DFT results

| formula | symmetry | case | functional | remark | theoretical energy gap [eV] | experimental value |
|---|---|---|---|---|---|---|
| indium lithium molybdenum oxide InLiMoO4 | Cm | - | HSE06@PBE | - | 3.5 | - |
| tetragonal perovskite SRO | I4/mcm | +2.4% equibiaxial strain in (001) | vdW-DF-cx | - | 0.0 | unstrained SrRuO3 (Pnma): band gap = 0 eV (a metal, no gap) |
| Ga3NO3 | R-3m | -1% [11-20] uniaxial strain | GGA-PBE | - | 1.7 | - |
| gallium phosphate | I-4 | - | PW91 | - | 4.5 | GaPO4 (P3121): band gap = 7.1 eV |
| GaAlB2N4 | Cm | - | GW (G0W0 from PBEsol) | - | 5.4 | - |
| strontium nickel molybdate | I4/m | - | PBE0 | not the ground state | 3.8 | Sr2NiMoO6 (I4/m): band gap = 2.1 eV (nanostructure, optical absorption) |
| GeSi3O8 | P321 | P321 order with 12% unlike pairs | RPBE | - | 4.0 | - |
| ordered AlAs0.5Sb0.5 | Cm | ordered, space group Cm, 44% unlike pairs | HSEsol | - | 1.2 | - |
| ordered Hg0.5Zn0.5Br2 | - | isolated sheet | LAK | - | 2.6 | - |
| Bi3SbS6 | - | isolated sheet | rSCAN | - | 1.1 | - |
| MgGeO2 | C2/m | at 20 GPa | HSE06@PBE | - | 3.4 | - |
| AlB3N2P2 | - | isolated sheet, in-plane strain: -1.5%, biaxial | GFN1-xTB (tight binding) | - | 1.1 | - |
| ordered Ge0.75Si0.25 | P-3m1 | +1.6% [0001] uniaxial strain | GGA-PBEsol | - | 0.0 | - |
| InGaAl2O6 | Cm | -2% uniaxial strain along [100] | GGA-PBE | - | 2.2 | - |
| Pt4S3Se3Te2 | Pm | - | vdW-DF-C09 | - | 0.0 | - |
| rubidium silver iodide RbAgI2 | P-3m1 | - | HSE06 | - | 3.4 | - |
| ordered Cs0.5Rb0.5F | P4/mmm | - | mBJ | - | 8.2 | - |
| tin zinc telluride SnZnTe2 | - | isolated sheet | GGA-PBEsol | - | 0.9 | - |
| Sr2LuIn | Fm-3m | - | revPBE | - | 0.0 | - |
| zinc-blende CuCl | F-43m | - | HSE06 | - | 2.4 | band gap = 3.42 eV (single crystal, direct) |
| ordered GaTe0.5Se0.5 | P3m1 | biaxially strained by +1.6% in the (0001) plane, cell otherwise fixed | PBE+D3(BJ) | - | 0.2 | GaTe0.5Se0.5 (alloy, monoclinic, C2/m): band gap = 1.8 eV (nanostructure, photoluminescence) |
| CSiO4 | P21 | - | SCAN | - | 7.0 | - |
| sodium yttrium fluoride | R-3m | - | HSE06@PBE | - | 9.0 | - |
| AlGa3O6 | R3 | - | GW (G0W0 from PBE) | - | 4.9 | Al0.5Ga1.5O3 (alloy, monoclinic beta, C2/m): band gap = 5.15 eV (film, XPS energy loss onset) |